| Compound | Space group | Case | lab value | Functional | Remark | Result |
|---|---|---|---|---|---|---|
| GdNbO4 | C2/c | (110) surface, 4.8 Å film | - | HSEsol | - | VBM depth below vacuum 7.09 eV |
| V6Ir3Rh | Amm2, No. 38 | - | - | MACE-MPA-0 (machine-learned potential) | - | B0 204 GPa |
| InAl4N5 | I-4 | O substituting for N (next to 3 Al and 1 In), 1 in 20 | Al0.8In0.2N (alloy, P63mc): band gap = 4.24 eV (film, along c, 300 K, spectroscopic ellipsometry) | HSE | - | computed largest eigenvalue gap in the neighborhood of the Fermi level 3.540 eV; computed HOMO-LUMO gap 0.000 eV |
| ZrGa2Al3 | C2/c, No. 15 | (001) surface plane, 15.6 Å slab | - | HSE | - | vacuum work function 4.04 eV |
| TaMoS2Se2 | P2/m, No. 10 | two-dimensional structure, thickness 1 layer | - | r²SCAN | doubtful: it includes the strain energy of another functional's geometry | E_form -0.93 eV/atom |
| KScRu2O6 | Imm2, No. 44 | (100) surface plane, 8.4 Å slab | - | BEEF-vdW | doubtful: the run may have ended in a false, metastable or unconverged electronic or spin state | vacuum work function 4.84 eV |
| Ta3S4 | P63/m, No. 176 | - | - | PET-MAD-S 1.6 (machine-learned potential) | - | E_form -1.20 eV/atom |
| SrTcO3 | C2/m, No. 12 | - | - | r2SCAN+D3(BJ)-ATM | - | volume 14.9 Å³/atom |
| zinc-blende GeC | F-43m, No. 216 | - | - | r²SCAN | - | volume 11.9 Å³/atom |
| Ti2C | Fd-3m | Ge substituting for Ti, 1 in 32 | - | r2SCAN-L | doubtful: it includes the strain energy of another functional's geometry | substitutional energy 2.89 eV |
| CoPtF6 | P-31c, No. 163 | - | - | AM05 | - | B0 72 GPa |
| ZnIr2Sn2 | P-3m1, No. 164 | neutral iridium on the zinc site (Ir_Zn), 30 atoms per supercell | - | r²SCAN | - | mean outward relaxation of the nearest neighbours around the defect 0.116 Å; largest displacement of a host atom 0.204 Å |
| NbGe2 | P3212, No. 153 | zinc replacing germanium (Zn_Ge), substituted fraction x = 1/18 | - | MACE-MPA-0 (machine-learned potential) | - | substitutional energy 0.53 eV |
| La2Pd6Al | P-3m1, No. 164 | (10-10) surface plane, 19.8 Å slab | - | HSE | - | vacuum work function 3.16 eV |
| CdHg4Se2Te3 | I-4m2, No. 119 | (100) surface plane, 9.0 Å slab | - | GGA-PBEsol | - | CBM depth below vacuum 4.49 eV |
| La2Pt3InGa4 | C222, No. 21 | lead replacing gallium (Pb_Ga) (site 1 of 3), substituted fraction x = 1/12 | - | r²SCAN | - | lattice parameter along the a axis 6.205 Å; cell length b 6.197 Å; length of lattice vector c 10.76 Å; mean dopant-site bond length (CN = 4) 2.730 Å; ΔV_atom/V_atom 1.907 % |
| La2IrPd | Fm-3m, No. 225 | nickel replacing iridium (Ni_Ir), substituted fraction x = 1/8 | - | MACE-MPA-0 (machine-learned potential) | - | substitutional energy 0.90 eV |
| BiInTeS2 | Pm, No. 6 | - | - | rVV10 | - | computed band gap 0.46 eV |
| Mn4InCo7Si4 | Fd-3m | far pair | - | GGA-PBEsol | doubtful | pair association energy (negative favors association) 0.076 eV |
| La2NiS | Cmcm, No. 63 | neutral sulfur self-interstitial (S_i), 32 atoms per supercell | - | GGA-PBEsol | doubtful: it relaxed to a cell whose proportions differ from the given one's by over 8% | density of states within about 0.4 eV of the Fermi energy 0.719 states/eV per atom |
| PtZn2Al | P63/mmc, No. 194 | - | - | MN12-L | - | density of states within about 0.4 eV of the Fermi energy 0.222 states/eV per atom |
| Ag2TlAsS4 | I222, No. 23 | (100) surface plane, 10.0 Å slab | - | r²SCAN | doubtful: the cells may differ in a second way, such as a distortion that only some of them made, so their differences needn't come from the stated change | VBM depth below vacuum 5.37 eV |
| Sr3TiAl2O9 | P-3m1 | neutral Sr vacancy (site 2 of 2), 45-atom cell | - | HSE | - | density of states within about 0.4 eV of the Fermi energy 0.456 states/eV per atom |
| V5As3 | C2/c, No. 15 | phosphorus replacing arsenic (P_As) (next to 2 As and 8 V), substituted fraction x = 1/12 | - | SevenNet-0 (machine-learned potential) | - | substitutional energy -1.11 eV |